Calculated properties

Mo$_{3}$Se$_{2}$S$_{4}$ in C2/c | r²SCAN | E$_{form}$ -0.9 eV per atom
GeI$_{2}$ (germanium(II) iodide) in P6$_{3}$mc | r2SCAN+rVV10 | E$_{form}$ -0.3 eV per atom [experiment: GeI2 (P-3m1): formation enthalpy = -77.83 kJ/mol (powder, 298 K, solution calorimetry)]
Mg$_{2}$ScSbO$_{6}$ in R3 | r²SCAN | E$_{form}$ -2.7 eV per atom
BaFeO$_{2}$F in P4/mmm | r²SCAN | E$_{form}$ -2.6 eV per atom
layered lithium cobalt dioxide | r2SCAN+rVV10 | E$_{form}$ -1.8 eV per atom [experiment: formation enthalpy = -679.6 kJ/mol, or -1.761 eV/atom (powder, 300 K)]
Li2FeO3 in C2/m | r2SCAN+U | E$_{form}$ -1.8 eV per atom
CaZnAs$_{4}$ in I4$_{1}$/a | r²SCAN | E$_{form}$ -0.4 eV per atom
BaAg$_{2}$Tl in Pmma | GGA-PBEsol | E$_{form}$ -0.3 eV per atom
KHoTi$_{2}$O$_{6}$ in C2/m | r²SCAN | E$_{form}$ -3.3 eV per atom
CsHg3As2 in P-3m1 | r²SCAN | E$_{form}$ -0.1 eV per atom
SrLaPt$_{2}$Sb$_{2}$ in P$\bar{3}$m1 | r²SCAN | E$_{form}$ -1.2 eV per atom
Ba(N3)Cl in P21/m | r²SCAN | E$_{form}$ -1.1 eV per atom
KLa$_{2}$CuTeS$_{3}$ in R3m | r²SCAN | E$_{form}$ -1.8 eV per atom
Na$_{2}$BaNb$_{2}$O$_{7}$ in I4/mmm | r²SCAN | E$_{form}$ -2.8 eV per atom
La$_{2}$GeBr$_{2}$ in P$\bar{3}$m1 | r2SCAN+D4 | E$_{form}$ -1.8 eV per atom
Li$_{2}$IrN in P4/mmm | r²SCAN | E$_{form}$ -0.3 eV per atom